Calculated properties

formula & symmetry & system & functional & remark & result & observed \\
\hline
Al1 Hf1 Zn2 & P4/mmm & spin-orbit: if heavy & Ziman's formula (on r2SCAN's electron-phonon coupling, with PBEsol's spin-orbit correction) & - & temperature coefficient of the phonon-limited resistivity at room temperature (r2SCAN, with any spin-orbit correction) 0.363 % per K & - \\
C2 Ti1 W1 & R-3m & - & r2SCAN & - & calculated VBM–CBM gap 0.0 eV & - \\
KMn2FeO6 & P-31m & (0001) surface & r2SCAN+U & may be polar & surface energy 0.9 J/m^2 & - \\
In27 Rb8 Sb19 & P-4 & - & Boltzmann equation in r2SCAN+rVV10 & - & coherence fraction κ_C/(κ_P + κ_C) at room temperature in vdW-corrected r2SCAN 26 %; highest-to-lowest directional ratio of lattice thermal conductivity κ_l at room temperature obtained by solving the BTE with r2SCAN force constants 1.03; smallest principal value of the lattice thermal conductivity tensor at room temperature from the Boltzmann transport equation with r²SCAN 0.68 W m⁻¹ K⁻¹; mean phonon Γ/ω (r2SCAN+vdW, 300 K) 2.9 %; directionally averaged lattice thermal conductivity κ_L at room temperature from the r2SCAN phonon BTE 0.69 W m⁻¹ K⁻¹ & - \\
aluminum diboride (AlB2) & I41/amd & - & r2SCAN & - & intrinsic London penetration depth from r²SCAN, with any correction for spin-orbit coupling 30 nm; ξ_0 (clean limit, r2SCAN + any SOC correction) 1493 nm; electron–phonon coupling constant times mean square phonon energy (r2SCAN, including any spin–orbit correction) 1614 meV²; ω_ln 51.9 meV & - \\
Be1 Cu2 Sn1 Te4 & I-4 & - & r2SCAN+rVV10 & - & bulk elastic modulus 57 GPa & - \\
Ni3 O9 Pd1 Pt2 & P-3 & - & r2SCAN+U & - & E_f -0.9 eV/atom & - \\
Sb1 Ta2 W1 & P42/mmc & - & r2SCAN+rVV10 & - & E_f 0.0 eV/atom & - \\
Ag4 Mg1 Ni1 Sr6 & Amm2 & - & r2SCAN, from the optical spectrum & - & ω_p,intra 3.37 eV & - \\
Fe2 Ga1 & P6222 & - & r2SCAN & - & average volume per atom 13 Å3/atom & - \\
(112)-oriented stannite silver zinc tin sulfide surface & - & - & r2SCAN+rVV10 & - & surface energy 0.6 J/m^2 & - \\
Ca1 Hf1 O7 Si2 & C2 & - & HSE06 & - & calculated minimum direct energy gap 6.95 eV & - \\
Ag3AsSe4 & Pmn21 & (010) surface & r2SCAN+rVV10 & - & surface energy 0.3 J/m^2 & - \\
(10-13)-oriented hcp zirconium surface & - & - & r2SCAN+D4 & - & work function φ 3.5 eV & Zr (P63/mmc): work function 4.1 eV (thermionic emission) \\
(0001)-oriented La14 O45 Ti12 surface & P-3 & - & r2SCAN & - & surface energy 0.9 J/m^2 & - \\
Cd3 Li2 Si1 Te6 & P1 & bands: hse06, direction: fastest, kelvin: 300, field: 100, length: 50 & ensemble Monte Carlo (on r2SCAN's valleys corrected by HSE06) & - & electron ⟨v⟩ over the first 50 nm travelled at F = 100 kV/cm 1.41 10⁷ cm/s; μ_e along the field (Monte Carlo) 230 cm² V⁻¹ s⁻¹ & - \\
Cu2ZnGeTe4 & Pc & temperature: 600, bands: hse06, carriers: holes, doping: 19 & AMSET without the carriers' screening of phonons (r2SCAN's bands fitted to HSE06's, with spin-orbit coupling) & - & p-type Seebeck coefficient S (10¹⁹ cm⁻³, 600 K, AMSET) 330 uV/K; p-type PF_max (AMSET, 600 K) 34.8 μW/(cm K²); peak thermoelectric power factor (PF) for holes along the most favorable axis calculated with AMSET at 600 K 37.1 μW/(cm K²); AMSET peak σS² along the most favorable axis divided by σS² along the least favorable axis at equal p-type doping and 600 K 1.1; p-type zT_max at 600 K for an assumed κ_lat 1.00 & - \\
Cu2 Ge1 H1 I3 Si1 & P3m1 & - & r2SCAN & - & calculated Kane parameter E_p for the transition across the lowest direct bandgap 1.19 eV & - \\
rock-salt MgS & Fm-3m & - & r2SCAN & - & ρ 2.66 g/cm³; decomposition energy ΔE_d (compound minus competing phases) -842 meV/atom; cohesive energy E_c 4.01 eV/atom & density 2.68 g/cm³ (pycnometry), cohesive energy 4.04 eV per atom (with the zero-point energy taken out) \\
As3 P1 Sn3 & I213 & - & HSE06 & - & calculated minimum direct energy gap 1.30 eV & - \\
Cu2 In9 N8 & I-4m2 & - & r2SCAN, for the best-conducting or the mean polarisation & - & photon energy at which the interband ε_2 reaches 1 for the best-conducting or the mean polarization 0.59 eV; energy of the lowest-lying plasmon mode for the most conducting or the mean polarization 0.50 eV & - \\
(103)-oriented Cu1 Ni1 P2 Sr1 surface & I-4m2 & no spin & r2SCAN & - & surface energy 0.7 J/m^2 & - \\
KNa3InGa3BiSb15 & Pm & - & HSE06 & - & calculated minimum direct energy gap 0.69 eV & - \\
AgCuSiTe3 & Cc & temperature: 300, bands: hse06, carriers: holes, doping: 19 & strained cells' levels (r2SCAN, without spin-orbit coupling) & - & hole deformation potential 2.5 eV & - \\
Hf2 O6 Rb1 Y1 & C2/m & - & r2SCAN0, of the electrons alone, at long wavelengths & - & index of refraction (n) 1.768; double refraction 0.167 & - \\
lanthanum ditelluride (LaTe2) & P4/nmm & - & r2SCAN+rVV10 & - & ρ 6.86 g/cm³; decomposition energy ΔE_d (compound minus competing phases) -7 meV/atom; cohesive energy E_c 4.72 eV/atom; D(E_F) 0.189 per eV per atom & density 6.82 g/cm³ (Fe2As structure) \\
ordered Cs0.25Rb0.75IrTaO6 & C2 & - & r2SCAN & - & E_f -1.9 eV/atom & - \\
Os1 Ti2 W1 & Fm-3m & - & r2SCAN & - & shear modulus 71 GPa; Young's modulus E 193 GPa & - \\
LaAcAl2O6 & P4/mmm & temperature: 300 & Boltzmann equation in PET-MAD, on a structure that the potential relaxed and DFT didn't & - & orientationally averaged κ_ph at room temperature from the BTE with MLIP force constants 12.04 W m⁻¹ K⁻¹; highest principal lattice thermal conductivity at room temperature from the Peierls–Boltzmann equation with a machine-learned force field 12.37 W m⁻¹ K⁻¹; min. principal κ_L (300 K, BTE, MLIP) 11.88 W m⁻¹ K⁻¹; max/min LTC anisotropy at room temperature (MLIP-BTE) 1.04; isotopically pure mean κ_L at room temperature (MLIP, BTE) 12.06 W m⁻¹ K⁻¹; average fractional linewidth Γ/ω at room temperature from the phonon BTE with an ML potential 1.90 % & - \\
Cd2 Ge1 Se2 Sn2 Te3 & R3m & gap: own, wavelength: 589, thickness: 500 & r2SCAN with independent particles and r2SCANh's gap & - & polarization anisotropy of the absorption onset 0.00 eV; α(589 nm) 48.40 per μm; photovoltaic efficiency limit for an absorber thickness of 500 nm 32.0 %; IPA optical dielectric constant 15.86 & - \\
Bi2 Se1 Te2 & R-3m & - & HSE06+D3, of the electrons alone, at long wavelengths & - & double refraction 0.650; index of refraction (n) 4.985 & - \\
As1 Hg1 O3 & P-31m & - & r2SCAN+rVV10 with the gap of HSE06, with independent particles & - & film extinction coefficient at 193 nm 0.63; film refractive index at 193 nm 1.84 & - \\